Calculated properties

Compound & Space group & System & lab value & Method & Remark & Result \\
\hline
Na$_{2}$AsF$_{5}$ & I4mm, #107 & - & - & DFT (PBEsol) & - & minimum optical phonon frequency ω$_{min}$ at the Γ point (imaginary modes negative) -111.6 cm-1; average ε$_{∞}$ 2.265; direction-averaged n(0) 1.505; Δn (n$_{e}$ − n$_{o}$) -0.078 \\
InAl$_{2}$SbAs$_{2}$ & P3m1, #156 & - & - & TM & - & conduction-band effective mass 0.09 m_0 \\
Hf$_{2}$Ti$_{3}$MoN$_{6}$ & P$\bar{3}$m1, #164 & - & - & DFT (PBEsol) & - & elastic stiffness c33 471.2 GPa; elastic stiffness c44 209.6 GPa; Hill-averaged Poisson ratio 0.264; isotropic aggregate V$_{P}$ 7.437 km/s; polycrystalline transverse sound velocity 4.210 km/s; Θ$_{D}$ (elastic) 644.7 K \\
YPSe$_{4}$ & P$\bar{1}$, #2 & external pressure of 0.5 GPa & - & MACE-MPA-0+D3(BJ) (machine-learned potential) & - & minimum optical phonon frequency ω$_{min}$ at the Γ point (imaginary modes negative) 43.45 cm-1 \\
europium dicarbide (EuC$_{2}$) & I4/mmm, #139 & biaxial ε$_{∥}$ = +1%, (001) plane & - & DFT (PBEsol) & - & highest spin moment of any atom 6.506 Bohr magnetons; E$_{strained}$ − E$_{unstrained}$ 1.567 meV/atom; average in-plane stress (tensile positive) 1.590 GPa \\
Hf2MoCN2 & Imm2 & - & - & DFT (PBEsol) & - & minimum optical phonon frequency ω$_{min}$ at the Γ point (imaginary modes negative) 121.5 cm-1 \\
Ge2SSe3 & P-3m1 & - & - & rVV10 & - & lattice parameter along the a axis 7.283 Å; c-axis lattice parameter 5.989 Å; density ρ 5.001 g/cm³; nearest-neighbor distance averaged over all atoms 2.572 Å; average distance from S to its 3 nearest neighbors 2.514 Å \\
CuC$_{2}$N$_{2}$S$_{2}$ & C2/m, #12 & - & - & r²SCAN+rVV10 & - & magnetic moment 0.14 μB per atom \\
SrLi$_{2}$O$_{2}$ & I4$_{1}$/amd, #141 & - & - & LDA+U & - & harmonic mean of the directional hole effective masses 1.580 m_0; modulus of rigidity (Hill average) 43.01 GPa; Young's modulus E in the Hill approximation 109.3 GPa; elastic stiffness c11 133.3 GPa; elastic stiffness c12 25.12 GPa \\
Sc6Ru2LiAg3 & I4mm & - & - & r2SCAN meta-GGA & - & density ρ 5.935 g/cm³; nearest-neighbor distance averaged over all atoms 2.848 Å; lattice parameter along the a axis 4.637 Å; c-axis lattice parameter 20.88 Å; average distance from Ag to its 14 nearest neighbors 3.137 Å; average distance from Li to its 14 nearest neighbors 3.136 Å \\
MgCu2SiS4 & I-42m & - & - & DFT (PBEsol) & - & elastic stiffness c13 69.33 GPa; elastic stiffness c33 101.9 GPa; elastic stiffness c44 40.93 GPa; Hill-averaged Poisson ratio 0.340; isotropic aggregate V$_{P}$ 5.960 km/s; polycrystalline transverse sound velocity 2.935 km/s \\
TaNbRh$_{4}$Al$_{6}$ & I4/mmm, #139 & - & - & HISS & - & DOS near E$_{F}$ (about ±0.4 eV) 0.252 states/eV per atom \\
RhPtAs & F$\bar{4}$3m, #216 & - & - & PET-OMat-S (machine-learned potential) & - & modulus of rigidity (Hill average) 29.68 GPa; Young's modulus E in the Hill approximation 84.13 GPa; elastic stiffness c11 191.4 GPa; elastic stiffness c12 157.9 GPa; elastic stiffness c44 43.52 GPa; Hill-averaged Poisson ratio 0.417 \\
V3Al & P4/mmm & - & - & r2SCAN meta-GGA & - & lattice parameter along the a axis 3.067 Å; c-axis lattice parameter 5.848 Å; density ρ 5.429 g/cm³; nearest-neighbor distance averaged over all atoms 2.578 Å \\
ZnRuAs & P4/nmm, #129 & - & - & HSEsol & - & DOS near E$_{F}$ (about ±0.2 eV) 0.325 states/eV per atom; modulus of rigidity (Hill average) 75.80 GPa; Young's modulus E in the Hill approximation 196.0 GPa; elastic stiffness c11 276.8 GPa; elastic stiffness c12 100.7 GPa; elastic stiffness c13 93.74 GPa \\
cubic cadmium(II) fluoride & - & -1.5% uniaxial deformation along [111] & unstrained CdF2 (Fm-3m): band gap 8.0 eV (approximate) & DFT (PBEsol) & - & calculated bandgap 2.93 eV \\
FePdPt$_{2}$ & P4/mmm, #123 & -0.75% uniaxial deformation along [110] & - & DFT (PBEsol) & - & minimum optical phonon frequency ω$_{min}$ at the Γ point (imaginary modes negative) 102.0 cm-1 \\
InGa$_{3}$P$_{4}$ & P3m1, #156 & - & - & r²SCAN0 & - & atomic volume 21.3 Å^3/atom \\
Cd$_{3}$HgS$_{3}$Se & Amm2, #38 & - & - & r²SCAN+SOC & - & conduction-band effective mass 0.10 m_0 \\
Na$_{3}$PS$_{3}$ & R3m, #160 & - & - & HSE06 hybrid DFT & - & atomic volume 22.6 Å^3/atom \\
Cs$_{2}$KCo$_{3}$Se$_{6}$ & C2/m, #12 & biaxial ε$_{∥}$ = +2.4%, (100) plane & - & B1WC & - & calculated min. direct gap 1.739 eV \\
In$_{2}$AlGaAs$_{2}$Sb$_{2}$ & Pm, #6 & biaxial ε$_{∥}$ = +3%, (001) plane & - & DFT-LDA & - & E$_{strained}$ − E$_{unstrained}$ 15.95 meV/atom; average in-plane stress (tensile positive) 3.115 GPa \\
Ca$_{4}$AuCu & I422, #97 & - & - & DFT-LDA & - & DOS near E$_{F}$ (about ±0.2 eV) 0.745 states/eV per atom \\
beta-PbO & Pbcm & +1% biaxial strain in the (100) plane & - & DFT-LDA & without LO-TO splitting & ω$_{max}$(Γ) 425 cm-1 \\
Li3Sb & Fm-3m & +3% biaxial strain in the (001) plane & Li3Sb (Fm-3m): smallest direct gap 3.1 eV (film, optical) & GW (G0W0@PBE) & - & calculated min. direct gap 2.991 eV \\
Zr$_{2}$Rh$_{2}$BiSb & P$\bar{4}$m2, #115 & - & - & B1WC & doubtful: it includes the strain energy of another functional's geometry & ZrRhSb–ZrRhBi mixing energy (F$\bar{4}$3m endmembers as reference) 2.077 meV/atom \\
Ga$_{2}$GeS & I$\bar{4}$2d, #122 & - & - & DFT (PBEsol) & without LO-TO splitting & ω$_{max}$(Γ) 291 cm-1 \\
PtZn$_{3}$ & P6$_{3}$/mmc, #194 & - & - & PET-MAD-S 1.6 (machine-learned potential) & - & enthalpy of formation -0.41 eV/atom \\
Sr$_{2}$RuGa & R3m, #160 & external pressure of 4.5 GPa & - & r2SCAN meta-GGA & - & DOS near E$_{F}$ (about ±0.2 eV) 0.816 states/eV per atom; average band velocity magnitude at E$_{F}$ 3.332 10⁵ m/s \\
Mg$_{6}$NiPtPd$_{4}$ & I4/mmm, #139 & +1.6% uniaxial deformation along [001] & - & rMS-RPBEl & - & DOS near E$_{F}$ (about ±0.4 eV) 0.287 states/eV per atom \\
MgZr$_{3}$O & Pm$\bar{3}$m, #221 & - & - & r2SCAN meta-GGA & - & minimum optical phonon frequency ω$_{min}$ at the Γ point (imaginary modes negative) -88.81 cm-1 \\
MgLaAgGe2 & F222 & - & - & HISS+SOC & - & atomic volume 21.4 Å^3/atom \\